Na2SnF6 (P-31m); HSE; lattice constant a: 5.493 Å; lattice constant c: 4.780 Å; density: 3.705 g/cm³; mean distance to the nearest neighbour: 2.055 Å; vs lab value: Na2SnF6 (tetragonal): density = 3.64 g/cm³
In2GaAlN4 (Amm2), -0.5% uniaxial strain along [100]; HSE; lattice constant a: 3.297 Å; lattice constant b: 6.625 Å; lattice constant c: 9.512 Å; density: 6.112 g/cm³; mean distance to the nearest neighbour: 1.981 Å; shortest distance from Ga to its first shell of neighbours: 1.957 Å
C6H11Cl3O2 (P2_1/c), at 2 GPa; HSE06+D3; lattice constant a: 12.14 Å; lattice constant b: 4.789 Å; lattice constant c: 15.73 Å; density: 1.837 g/cm³; mean distance to the nearest neighbour: 1.165 Å; shortest distance from O to its first shell of neighbours: 0.981 Å
Gd4PtHg2Ga (Pmmm), -0.75% uniaxial strain along [010]; GGA-PBEsol; lattice constant a: 3.611 Å; lattice constant b: 7.021 Å; lattice constant c: 7.380 Å; density: 11.49 g/cm³; mean distance to the nearest neighbour: 3.072 Å; shortest distance from Gd to its first shell of neighbours: 3.020 Å
PbTaNbV2O11 (R3m), -1% biaxial strain in the (0001) plane; r²SCAN; lattice constant a: 5.511 Å; lattice constant c: 27.49 Å; density: 5.230 g/cm³; mean distance to the nearest neighbour: 1.806 Å; shortest distance from Ta to its first shell of neighbours: 1.923 Å; longest distance from Ta to its first shell of neighbours: 2.010 Å
gamma-GaSe (R3m); HSE06+D3; lattice constant a: 3.762 Å; lattice constant c: 24.50 Å; density: 4.932 g/cm³; mean distance to the nearest neighbour: 2.454 Å; shortest distance from Se to its first shell of neighbours: 2.458 Å; longest distance from Se to its first shell of neighbours: 2.459 Å; vs lab value: a = 3.75, c = 24 Å (3-layer polytype); GaSe (hexagonal, P63/mmc): density = 5.03 g/cm³
HgTe (P6_3/mmc); GGA-PBEsol; lattice constant a: 4.854 Å; lattice constant c: 6.577 Å; density: 8.122 g/cm³; mean distance to the nearest neighbour: 2.802 Å; shortest distance from Hg to another atom: 2.802 Å; vs lab value: HgTe (F-43m): density = 8.079 g/cm³ (single crystal, 290 K)
stannite Cu2CdGeSe4 (I-42m); r²SCAN; lattice constant a: 5.777 Å; lattice constant c: 11.09 Å; density: 5.637 g/cm³; mean distance to the nearest neighbour: 2.440 Å; shortest distance from Ge to its first shell of neighbours: 2.407 Å; longest distance from Ge to its first shell of neighbours: 2.407 Å; vs lab value: a = 5.748, c = 11.053 Å (α, stannite type), density = 5.707 g/cm³ (stannite, 300 K, X-ray)
CHF3 (P6_3), at 3 GPa; HSE06+D3; lattice constant a: 4.916 Å; lattice constant c: 4.793 Å; density: 2.318 g/cm³; mean distance to the nearest neighbour: 1.237 Å; mean distance from the F site to its first shell of neighbours: 1.340 Å
C4H4O2 (P2_1), +1% biaxial strain in the (001) plane; HSE06+D3; lattice constant a: 3.896 Å; lattice constant b: 7.135 Å; lattice constant c: 7.564 Å; density: 1.354 g/cm³; mean distance to the nearest neighbour: 1.124 Å; shortest distance from C to its first shell of neighbours: 1.091 Å; vs lab value: C4H4O2 (P21): a = 7.887, b = 7.121, c = 3.937 Å (single crystal, single-crystal X-ray diffraction, on the paper's own axes)
In3GaN4 (R-3m), at 5 GPa; HSE; lattice constant a: 3.184 Å; lattice constant c: 31.29 Å; density: 8.528 g/cm³; mean distance to the nearest neighbour: 2.237 Å; shortest distance from N to its first shell of neighbours: 2.168 Å; longest distance from N to its first shell of neighbours: 2.293 Å
Ca2MnBiO6 (C2/m), -0.8% uniaxial strain along [010]; r²SCAN; lattice constant a: 9.555 Å; lattice constant b: 5.549 Å; lattice constant c: 5.644 Å; density: 5.892 g/cm³; mean distance to the nearest neighbour: 2.031 Å; shortest distance from O to its first shell of neighbours: 1.907 Å
AgCu2Cl4 (P-42m); r²SCAN; lattice constant a: 5.229 Å; lattice constant c: 5.988 Å; density: 3.822 g/cm³; mean distance to the nearest neighbour: 2.321 Å; shortest distance from Cl to its first shell of neighbours: 2.282 Å; longest distance from Cl to its first shell of neighbours: 2.552 Å
Fe2Rh8Zn2SnPb3 (I4/mmm), +1.6% uniaxial strain along [001]; GGA-PBEsol; lattice constant a: 5.904 Å; lattice constant c: 14.05 Å; density: 12.25 g/cm³; mean distance to the nearest neighbour: 2.712 Å; shortest distance from Pb to its first shell of neighbours: 2.734 Å; longest distance from Pb to its first shell of neighbours: 2.952 Å
VSnS2Se2 (P-3m1); rev-vdW-DF2; lattice constant a: 3.559 Å; lattice constant c: 11.85 Å; density: 5.004 g/cm³; mean distance to the nearest neighbour: 2.547 Å
Y2SiCrO8 (I-4), at 4 GPa; r²SCAN; lattice constant a: 4.919 Å; lattice constant c: 11.02 Å; density: 4.809 g/cm³; mean distance to the nearest neighbour: 1.768 Å; shortest distance from Si to its first shell of neighbours: 1.650 Å; longest distance from Si to its first shell of neighbours: 1.650 Å
CdCr2VO6 (R3), R3 order with 100% unlike pairs; r²SCAN; lattice constant a: 5.126 Å; lattice constant c: 13.73 Å; density: 5.793 g/cm³; mean distance to the nearest neighbour: 1.959 Å
MgGa2Te4 (Ama2); r²SCAN; lattice constant a: 8.700 Å; lattice constant b: 8.727 Å; lattice constant c: 12.06 Å; density: 4.890 g/cm³; mean distance to the nearest neighbour: 2.640 Å
Pt7Sn (Fm-3m); r²SCAN; lattice constant a: 7.974 Å; density: 19.44 g/cm³; mean distance to the nearest neighbour: 2.819 Å
VAu2 (Cmcm), -0.5% biaxial strain in the (001) plane; GGA-PBEsol; lattice constant a: 8.375 Å; lattice constant b: 4.755 Å; lattice constant c: 4.787 Å; density: 15.50 g/cm³; mean distance to the nearest neighbour: 2.730 Å; shortest distance from V to its first shell of neighbours: 2.730 Å; vs lab value: VAu2 (Cmcm): a = 8.482, b = 4.81, c = 4.684 Å (diffraction, on the paper's own axes)
SrRuFeO6 (P-31c), -3% biaxial strain in the (0001) plane; HSE; lattice constant a: 4.844 Å; lattice constant c: 11.17 Å; density: 4.982 g/cm³; mean distance to the nearest neighbour: 1.907 Å; shortest distance from Ru to its first shell of neighbours: 1.913 Å; longest distance from Ru to its first shell of neighbours: 1.913 Å
K2OsBr6 (Fm-3m); r²SCAN; lattice constant a: 10.35 Å; density: 4.486 g/cm³; mean distance to the nearest neighbour: 2.750 Å; shortest distance from Os to its first shell of neighbours: 2.491 Å; longest distance from Os to its first shell of neighbours: 2.491 Å; vs lab value: a = 10.32 Å (K2PtCl6 type (J1_1))
C6H2B2Cl2Se4 (P-1); r²SCAN+D3(BJ); lattice constant a: 4.120 Å; lattice constant b: 7.370 Å; lattice constant c: 10.28 Å; density: 2.619 g/cm³; mean distance to the nearest neighbour: 1.528 Å
BaEuCu2Se2F2 (P4mm), +1% biaxial strain in the (001) plane; GGA-PBEsol; lattice constant a: 4.104 Å; lattice constant c: 8.728 Å; density: 6.915 g/cm³; mean distance to the nearest neighbour: 2.500 Å; shortest distance from F to its first shell of neighbours: 2.474 Å; longest distance from F to its first shell of neighbours: 2.902 Å